Computed values

1. CdZrF$_{6}$ (cadmium hexafluorozirconate) (space group Fm$\bar{3}$m): HSE calculated VBM–CBM gap 8.20 eV
2. AgAlO$_{2}$ (silver aluminum oxide) (space group P6$_{3}$/mmc), +1.12% shear deformation between [11$\bar{2}$0] and [0001]: PBE0 calculated VBM–CBM gap 3.62 eV; vs measured: unstrained AgAlO2 (Pna21): band gap = 2.8 eV (powder)
3. YLi$_{2}$RbCl$_{6}$ (space group R$\bar{3}$), at p = 6 GPa: HSE calculated VBM–CBM gap 6.56 eV
4. WTiN$_{2}$ (space group I4$_{1}$/amd): r2SCAN+rVV10 calculated VBM–CBM gap 0.00 eV
5. TiMo3 (space group P4/mmm): GGA-PBEsol calculated VBM–CBM gap 0.00 eV
6. Zn$_{2}$MgTe$_{3}$ (space group Imm2): HISS calculated VBM–CBM gap 2.88 eV
7. Zr2VAl3 (space group R-3m), -2.4% uniaxial strain along [0001]: HSE12s calculated VBM–CBM gap 0.00 eV
8. GaInCdSe$_{2}$Te$_{2}$ (space group C2), -1.2% [001] uniaxial strain: GGA-PBEsol calculated VBM–CBM gap 0.88 eV
9. GaNaGe (space group P6$_{3}$/mmc): CAM-B3LYP calculated VBM–CBM gap 2.86 eV
10. InAl3Sb2P2 (space group P3m1): r²SCAN calculated VBM–CBM gap 0.58 eV
11. NiSr$_{2}$BaS$_{4}$ (space group C2/c): r2SCAN50 (remark: not the ground state) calculated VBM–CBM gap 5.44 eV
12. In$_{4}$AgSb (space group C2/m): HISS+SOC calculated VBM–CBM gap 0.00 eV
13. Sr$_{2}$GeSiN$_{4}$ (space group I$\bar{4}$), constrained to the Ca$_{2}$GeSiN$_{4}$ lattice: B3PW91 calculated VBM–CBM gap 5.39 eV
14. MgTlBiCl6 (space group P312), +2.4% biaxial strain in the (11-20) plane, other dimensions held: r²SCAN calculated VBM–CBM gap 4.05 eV
15. Cr5Al (space group P4/mmm): PBEsol+DMFT calculated VBM–CBM gap 0.00 eV
16. Zn$_{2}$AuNiSr (space group Cmcm): vdW-DF3-opt1 calculated VBM–CBM gap 0.00 eV
17. AlY$_{2}$N$_{3}$ (space group Immm), under biaxial strain of +2.4% in the (010) plane, other dimensions fixed: HISS calculated VBM–CBM gap 2.22 eV
18. InAl2P2As (space group P3m1), +4.5% biaxial strain in the (10-10) plane: TASK calculated VBM–CBM gap 1.26 eV
19. TiTaSi$_{2}$ (space group Pmn2$_{1}$), constrained to the ZrTiSi$_{2}$ lattice: HSE calculated VBM–CBM gap 0.00 eV
20. La2Pd2O5 (space group P42/m): PBEsol+DMFT calculated VBM–CBM gap 1.42 eV
21. Al$_{5}$Ga$_{2}$P$_{4}$Sb$_{3}$ (space group R3m), (11$\bar{2}$0) biaxial strain, ε = +1.5%: PBE0+SOC calculated VBM–CBM gap 0.88 eV
22. AgHg2AlTe4 (space group I-42m), at 6 GPa: HSE calculated VBM–CBM gap 1.29 eV
23. ThK$_{2}$IBr$_{5}$ (space group Cm): r2SCAN+D3(BJ) calculated VBM–CBM gap 4.12 eV
24. PbLaSbO$_{6}$ (space group P312), (11$\bar{2}$0) biaxial strain, ε = +2%: DD-RSH-CAM calculated VBM–CBM gap 4.94 eV